Computed values

Crystal; Symmetry; Case; Functional; Remark; Result; experimental value
(11-20)-oriented rhombohedral CGe3Si3Sn surface; R3m; film thickness 5.7 Å; r2SCAN meta-GGA; -; DOS within ~0.2 eV of EF 0.452 states/eV per atom; -
TaMo3S4Se4; -; Te substituting for S (site 2 of 4) in a sheet, 1 in 12; r2SCAN meta-GGA; -; DOS within ~0.4 eV of EF 0.325 states/eV per atom; -
monoclinic RbCrSnSe4 (rubidium chromium tin selenide); Pm; -; DFT-LDA; doubtful: the moment doesn't fit the electron count, so bands are partly filled on this k-mesh; maximum atom-resolved spin moment 3.076 μ_B; -
monoclinic Ge7Si7Sn2; Pm; antimony at the tin position (next to 3 Ge and 1 Si), site fraction 1/4; PET-OMAD-S (machine-learned potential); -; energy of substitution 0.4 eV; -
trigonal IrO6PoRb; P312; neutral copper in an interstitial position, supercell of 27 atoms; r2SCAN-L; -; "cell spin magnetic moment 5 μ_B; maximum atom-resolved spin moment 0.895 μ_B"; -
cubic ReAl12 intermetallic; Im-3; (001)-oriented surface, film thickness 7.5 Å; r2SCAN meta-GGA; -; E_surf 1.2 J/m2; -
PdCu3N; Pm-3m; Pb substituting for Pd, 1 in 8; HSE06 hybrid DFT; -; energy of substitution 2.6 eV; -
trigonal MoN (molybdenum nitride); P3m1; chromium at the molybdenum position, site fraction 1/18; r2SCAN+rVV10; -; "DOS within ~0.4 eV of EF 0.520 states/eV per atom; spin polarization ratio near the Fermi energy 2.47 %; cell spin magnetic moment 2.719 μ_B; maximum atom-resolved spin moment 2.662 μ_B"; -
trigonal Ni3Cu2Al intermetallic; P-3m1; (0001)-oriented surface, film thickness 12.3 Å; DFT-LDA; -; DOS within ~0.2 eV of EF 0.940 states/eV per atom; -
MgTe2; Pnnm; (010) surface, 14.1 Å film; HSE06 hybrid DFT; -; E_surf 0.3 J/m2; -
monoclinic AgIn4Bi intermetallic; Pm; lead at the indium position (site 3 of 4), Pb doping level: 25%; LDA (VWN); -; DOS within ~0.4 eV of EF 0.442 states/eV per atom; -
Ti4AgZn intermetallic; -; slab model of the (110) surface, approximately 8 Å thick, with Li on the outermost Ag sites; r2SCAN meta-GGA; -; net magnetic moment μ 0.5 μB/atom; -
tetragonal NaAlSe2 (sodium aluminum selenide); I-42d; (110)-oriented surface, film thickness 9.4 Å; MVS; -; valence band maximum below the vacuum level 6.1 eV; -
Pt5Al; Cmmm; Co substituting for Pt (site 1 of 3), 1 in 30; DFT (PBEsol); -; energy of substitution 0.2 eV; -
monoclinic AgCu9 intermetallic; C2/m; (010)-oriented surface, film thickness 7.2 Å; optPBE-vdW; -; work function φ 4.7 eV; -
monoclinic MgRh2PdB (magnesium rhodium palladium boride); P2/m; copper at the palladium position, site fraction 1/6; DFT (PBEsol); -; energy of substitution 0.4 eV; -
NiCu4Al2; R3m; (11-20) surface, 6.6 Å film; DFT-LDA; -; work function φ 4.4 eV; -
LaPtAs (lanthanum platinum arsenide); -; slab model of the (110) surface, film thickness ~7 Å, plane indexed on the ordered lattice, Gd replacing the outermost La atoms; DFT (PBEsol); -; maximum atom-resolved spin moment 6.918 μ_B; -
tetragonal Ti4Pd4Au3 intermetallic; I4/mmm; (101)-oriented surface, film thickness 9.9 Å; r2SCAN meta-GGA; -; DOS within ~0.2 eV of EF 0.923 states/eV per atom; -
monoclinic Ti4AlSb (titanium aluminum antimonide); C2/m; (110)-oriented surface, film thickness 3.4 Å; DFT (PBEsol); -; work function φ 3.2 eV; -
rhombohedral PdCu intermetallic; R-3m; -; MACE-MPA-0 (machine-learned potential); -; formation energy -0.1 eV/atom; PdCu (Pm-3m): formation enthalpy -25.3 kJ/mol
tetragonal Mg6CrNiO8 (magnesium chromium nickel oxide); P4/mmm; neutral nickel-on-magnesium antisite defect (site 2 of 3), supercell of 32 atoms; DFT-LDA; -; "DOS within ~0.4 eV of EF 0.239 states/eV per atom; spin polarization ratio near the Fermi energy -42.66 %; cell spin magnetic moment 10.93 μ_B; maximum atom-resolved spin moment 3.156 μ_B"; -
monoclinic Sr2Au6AgZn intermetallic; C2/m; neutral gold monovacancy (site 1 of 2), 30-atom simulation cell, with respect to the elemental phases; DFT (PBEsol); -; ΔEf 0.6 eV; -
cubic BaZn intermetallic; Pm-3m; (110)-oriented surface, film thickness 22.6 Å; vdW-DF-cx; doubtful: it includes the strain energy of another functional's geometry; E_surf 0.9 J/m2; -